DFT-HSE06 predicts that a (001)-oriented surface of B1 GaN (8.5 Å thick film) has a theoretical minimum direct band gap of 2.740 eV. In the lab, bulk GaN (wurtzite, P63mc) shows a band gap of 3.44 eV (300 K).

HSE03 gives GeSb₂Se₂Te₂ [R3m] (remark: doubtful: the step to a band edge, which was taken from another method's bands, may not hold here) a theoretical E_g of 0.6 eV.

DFT-r2SCAN gives a neutral vacancy on the C sublattice (V_C) (next to 3 Si and 1 Sn) in SnSi₇C₈ [F4̄3m] (32-atom supercell, elemental reference states) (remark: doubtful: it includes the strain energy of another functional's geometry) a defect formation enthalpy ΔH_f of 2.5 eV.

HSE06@PBE gives a (112̄0)-oriented surface of MgZnSSe [P3m1] (10.1 Å thick film) an IP of 6.7 eV.

HSE06@PBE predicts that a (001)-oriented surface of LiAlO₂ [P4₁2₁2] (4.7 Å thick film) has a theoretical E_g of 5.1 eV.

DFT-PBE predicts that a (112̄0)-oriented surface of Au₃AgIn [P3m1] (9.2 Å thick film) has a ⟨d_NN⟩ of 2.788 angstrom, a vertical distance between the film's topmost and bottommost nuclei of 6.976 angstrom and a shortest interatomic distance of 2.746 angstrom.

r2SCAN+D4 gives a neutral Bi vacancy in BiSeI [Pnma] (24-atom cell, from the pure elements) (remark: doubtful: it includes the strain energy of another functional's geometry) a defect formation enthalpy ΔH_f of 2.9 eV.

r2SCAN+rVV10 gives the (11-20) surface of AlBN2 [P3m1] (8.6 Å film) an electron affinity χ of 2.3 eV.

DFT-PBEsol predicts that a (100)-oriented surface of La₂GaAlO₆ [I4/m] (5.4 Å thick film) has a theoretical minimum direct band gap of 3.429 eV.

DFT-PBE predicts that La₂YAlO₆ [R3̄] has a Voigt–Reuss–Hill shear modulus of 51.40 GPa, an E_VRH of 137.6 GPa, a C11 of 250.7 GPa and a C12 of 107.0 GPa.

PET-OMat-S (machine-learned potential) predicts that Fe substituting for Ti in ZrTi2N3 [P-3m1] (1 in 8) has a ΔE_sub of 3.8 eV.

DFT-PBEsol predicts that TiO₂ [P3₂21] has a mean clamped-ion dielectric constant of 3.664, a zero-frequency electronic refractive index (directional average) of 1.914 and an extraordinary minus ordinary refractive index of 0.036. When TiO2 (anatase, I41/amd) is measured, the refractive index is 2.5 (rounded value). When TiO2 (rutile, P42/mnm) is measured, the electronic permittivity is 7.37 (weighted mean over directions) and the size of the birefringence is 0.287 (visible).

DFT-PBE predicts that a Ge substitutional on Al (Ge_Al) in TlAlF₄ [I4/mcm] (1-in-4 replacement) has a total magnetic moment per cell of 1 μB and a maximum site-projected spin moment of 0.392 μB.

DFT-PBEsol gives beta-tin Ge a D(E) averaged from about 0.4 eV below to about 0.4 eV above E_F of 0.398 states/eV per atom.

RPBE predicts that WMoB₄ [P6̄m2] has a D(E) averaged from about 0.4 eV below to about 0.4 eV above E_F of 0.274 states/eV per atom.

PET-OMat-S (machine-learned potential) gives a (100)-oriented surface of C54 TiGe₂ [Fddd] (7.6 Å thick film) an E_surf of 1.5 J/m^2.

PBEsol+D3(BJ) gives the (11-20) surface of InGaAsBi [R3m] (11.0 Å film) (remark: doubtful: it includes the strain energy of another functional's geometry) an E_surf of 0.7 J/m^2.

DFT-PBE predicts that the (110) surface of HfTiN2 [P4/mmm] (4.3 Å film) has a workfunction of 2.4 eV.

DFT (LDA) predicts that a (112̄0)-oriented surface of InAlAsSb [P3m1] (6.4 Å thick film) has an IP of 5.2 eV.

DFT-PBE predicts that a Ge substitutional on Sb (Ge_Sb) (next to 3 Al and 1 In) in InAlPSb [Pm] (25% Ge-doped) has a theoretical energy gap between occupied and unoccupied states of 0.000 eV.

DFT-PBEsol gives a N substitutional on O (N_O) (3-fold site) in K₃NbO₈ [I4̄2m] (1-in-16 replacement) a ΔE_sub of 2.7 eV.

DFT-PBEsol gives Cr₂SeTe [P4mm] a theoretical E_g of 0.0 eV.

DFT-PBEsol gives a (101̄0)-oriented surface of SiC [P6₃/mmc] (7.4 Å thick film) a D(E) averaged from about 0.2 eV below to about 0.2 eV above E_F of 0.424 states/eV per atom.

GLLB-SC predicts that Zn₄Sn₂SiGeN₈ [P1] has an orientationally averaged effective hole mass (harmonic average) of 0.508 m_0.

PBE0 gives A-type Sc₂O₃ a theoretical largest gap near E_F of 5.975 eV and a theoretical energy gap between occupied and unoccupied states of 5.975 eV. In experiments on Sc2O3 (Ia-3), the band gap is 6.3 eV.

r2SCAN+D3(BJ) gives a neutral Te vacancy (site 4 of 4) in WMoTe4 [P21/m] (24-atom cell) a D(E) averaged from about 0.4 eV below to about 0.4 eV above E_F of 0.313 states/eV per atom.

DFT-PBE gives the (001) surface of Ti2Pd3 [Cmcm] (4.6 Å film) a workfunction of 4.3 eV.

DFT-PBEsol gives TbLaCo₄ [F4̄3m] a D(E) averaged from about 0.4 eV below to about 0.4 eV above E_F of 2.112 states/eV per atom, a DOS spin polarization near E_F of -61.42 % and a maximum site-projected spin moment of 5.844 μB.

DFT-PBE gives a neutral vacancy on the Ti sublattice (V_Ti) (site 2 of 2) in HfTi₂NbN₄ [Pmm2] (32-atom supercell, elemental reference states) (remark: doubtful) a defect formation enthalpy ΔH_f of 2.4 eV.

DFT (LDA) gives Mo₄S₅SeTe₂ [Cm] an E_f of -0.8 eV per atom.

PBEsol+D3(BJ) gives Al substituting for Si in Si4GeC3 [P-43m] (1 in 16) (remark: doubtful: it includes the strain energy of another functional's geometry) a ΔE_sub of 0.5 eV.

DFT (LDA) predicts that 1T-TiSe₂ has an E_f of -1.2 eV per atom.